Calculated properties

wurtzite cadmium(II) telluride, (10-10) surface plane, t_film = 15.9 Å by HSE06@PBE -> calculated lowest direct bandgap 1.843 eV [observed: CdTe (P63mc): band gap 1.47 eV (film, UV-Vis absorption)]